Calculated properties

Within DFT-PBEsol, hexagonal NOsRe3 [P63mc] is found to have a net magnetic moment μ of 0.0 μB per atom.

Within DFT-PBEsol, a (100) slab of cubic In8O8Pb [Fm-3m] is found to have a specific surface energy of 0.5 J m-2.

Within DFT-r2SCAN, tetragonal AsMo7NbSe [P4mm] (spin-orbit: if heavy) is found to have a r2SCAN resistivity of a square wire of width 8 nm at room temperature, including any spin-orbit correction of 40.3 μΩ-cm.

zincblende InP [F-43m] (wavelength: 670, thickness: 2000, diameter: 20, bias: 3, gap: HSE06, bands: semilocal, shift: 0.35) was studied in a photodiode's simulation (drift-diffusion from r2SCAN and HSE06, with an input set by hand) (remark: with an input set by hand), where its photodiode cut-off frequency equals 32.24 GHz, its quantum efficiency at a wavelength of 670 nm equals 98 %, its bandwidth × quantum efficiency equals 31.74 GHz and its saturation current density J_sat equals 4446.2 A/cm².

triclinic Al3Ga2I9S [P-1] was studied in Meep, on r2SCAN with the gap of HSE06, where its extinction ratio of the wire-grid polariser at a wavelength of 193 nm equals 48.1 dB and its wire-grid polarizer transmittance at 193 nm equals 27 %.

Within DFT-r2SCAN, monoclinic O8Ru3Ti [P21/c] is found to have a rigidity modulus of 104 GPa and an E of 276 GPa.

rhombohedral NdSSbTh [R3m] was studied in DFT-r2SCAN, where its formation energy from the elements equals -1.7 eV per atom.

Within DFT-r2SCAN, a (110) slab of cubic GeRh2 [Fm-3m] is found to have a specific surface energy of 1.7 J m-2.

cubic Al [I-43m] (no spin) was studied in DFT-r2SCAN, where its V/N equals 16 Å^3/atom. Measurements on Al (Fm-3m) find a volume of 16.41 Å³/atom (diffraction).

cubic OZn [F-43m] (temperature: 300, grain: 20) was studied in DFT-r2SCAN, where its r2SCAN-BTE phonon thermal conductivity at room temperature, maximised over all directions equals 52.90 W/(m·K), its average lattice thermal conductivity κ_L at room temperature without isotope scattering (Boltzmann transport equation, r2SCAN) equals 59.42 W/(m·K), its four-phonon scattering rate of heat-carrying phonons normalized to their total rate at room temperature (Boltzmann equation, r2SCAN functional) equals 14.0 %, its mean free path above which phonons carry half of the heat at room temperature (Boltzmann transport, r²SCAN) equals 122.7 nm, its lattice thermal conductivity κ_a at room temperature from r2SCAN BTE calculations equals 52.90 W/(m·K) and its lattice thermal conductivity along the b axis at room temperature (BTE, r2SCAN) equals 52.90 W/(m·K). In experiments on OZn (wurtzite, P63mc), the thermal conductivity is 60 W/(m K) (in the basal plane).

Within DFT-r2SCAN, triclinic Ba2O16Se7 [P1] is found to have a theoretical density of 3.93 g/cm³, an E_hull (compound itself excluded from the hull) of 40 meV per atom and a cohesive energy E_c of 3.92 eV per atom.

tetragonal MoSiTc2 [P4/mmm] was studied in DFT-PBEsol, where its bulk modulus B_0 equals 289 GPa.

tetragonal O4ScTa [I41md] was studied in DFT-r2SCAN, where its bulk modulus B_0 equals 213 GPa.

Within DFT-r2SCAN, a (01-18) slab of rhombohedral Mg4O [R-3m] is found to have an E_vac − E_F of 3.4 eV.

Within HSE06, on the structure from r2SCAN, of the electrons alone, at long wavelengths, orthorhombic BiFe2GdO6 [Pmc21] is found to have a Δn (HSE06) of 0.046 and an index of refraction calculated with HSE06 of 2.434.

Within r2SCAN+rVV10, monoclinic B4N2O3 [Cm] is found to have a rigidity modulus of 61 GPa and an E of 150 GPa.